Computed values

optB88-vdW gives GdPd (Cmcm, #63) (remark: in its own antiferromagnetic order) a net magnetic moment μ of 0.00 μB/atom.

QSGW predicts that Tl2SnS3 (C2/m, #12) (on the r2SCAN+rVV10 structure) has a calculated bandgap energy of 2.17 eV. When it is measured, the band gap is 1.44 eV (indirect).

r2SCANh gives K3Nb2AsSe11 (Cc, #9) (on the r2SCAN+rVV10 structure) a calculated smallest direct gap of 2.02 eV.

vdW-DF-cx gives cubic CoSe2 (Pa-3, #205) a net magnetic moment μ of 0.00 μB/atom.

BLYP gives FeGe(OH)6 (P1, #1) a B0 of 67 GPa. Measurements on FeGe(OH)6 (tetragonal stottite, P42/n) find a bulk modulus of 78.4 GPa (single crystal, 300 K, high-pressure single-crystal X-ray diffraction).

BEEF-vdW predicts that CuNb3O8 (P21/c, #14) has a volume per atom of 12.2 A^3/atom. Experimentally, CuNb3O8 (P21/c) has a volume of 11.67 Å³/atom (diffraction).

HSEsol gives gamma-CuBr an electronic dielectric constant of 4.38. As measured, CuBr (F-43m) has an electronic permittivity of 4.5 (zincblende).

HSE06 predicts that cubic HgTe (F-43m, #216) has a polycrystalline shear modulus G of 15.6 GPa, a Young's modulus of a randomly oriented polycrystal of 41.5 GPa, an effective isotropic Poisson ratio of 0.329, a second-order elastic constant C11 of 52.6 GPa, a second-order elastic constant C12 of 34.5 GPa and a second-order elastic constant C13 of 34.5 GPa. When HgTe (F-43m) is measured, the shear modulus is 14.6 GPa (290 K, Hill average from single-crystal stiffnesses), the Young's modulus is 39.4 GPa (290 K, Hill average from single-crystal stiffnesses), the Poisson's ratio is 0.35 (290 K, Hill average from single-crystal stiffnesses), the C11 is 54.1 GPa (300 K) and the C12 is 36.76 GPa (single crystal, 290 K, ultrasonic).

PET-OMATPES (a learned potential that was trained on r2SCAN), at its own relaxed structure and not DFT's predicts that InSb has a volume per atom of 35.2 A^3/atom. In the lab, InSb (F-43m) shows a volume of 33.98 Å³/atom (diffraction).

B3LYP gives rhombohedral BiFeO3 (R3c, #161) (remark: from a calculation that gave no moduli) a second-order elastic constant C11 of 190 GPa, a second-order elastic constant C12 of 88.7 GPa, a second-order elastic constant C13 of 17.2 GPa, a second-order elastic constant C33 of 121 GPa, a second-order elastic constant C44 of 13.7 GPa and a second-order elastic constant C66 of 50.7 GPa. Experiment gives it a C11 of 215 GPa (by acoustic pump-probe spectroscopy, on a single crystal) and a C44 of 40 GPa (by acoustic pump-probe spectroscopy, on a single crystal).

r2SCAN+rVV10 gives pyrite-type RuO2 a polycrystalline shear modulus G of 162 GPa, a Young's modulus of a randomly oriented polycrystal of 406 GPa, an effective isotropic Poisson ratio of 0.251, a second-order elastic constant C11 of 459 GPa, a second-order elastic constant C12 of 178 GPa and a second-order elastic constant C13 of 178 GPa.

G0W0 from r2SCAN predicts that Cs2Hg3S4 (Ibam) (on the r2SCAN+rVV10 structure) has a calculated smallest direct gap of 3.34 eV. Measurements on it find an optical gap of 2.8 eV (roughly, at an unstated temperature).

PET-MAD (a learned potential that was trained on r2SCAN), at its own relaxed structure and not DFT's gives antifluorite Rb2O (Fm-3m, #225) an enthalpy of formation of -1.06 eV atom⁻¹. Measurements on it find a formation enthalpy of -78.9 kcal/mol (marked doubtful in source).

revPBE+D3 predicts that cubic NaClO3 has a volume per atom of 14.6 A^3/atom. Experimentally, it has a volume of 14.05 Å³/atom (diffraction).

PBEsol gives cubic NiS2 a B0 of 121 GPa. When NiS2 (Pa-3) is measured, the bulk modulus is 109 GPa (vaesite, linear P-V fit to 4 GPa, static compression).

revPBE+D3 gives Tl2CdSnSe4 (I-42m, #121) an enthalpy of formation of -0.45 eV atom⁻¹.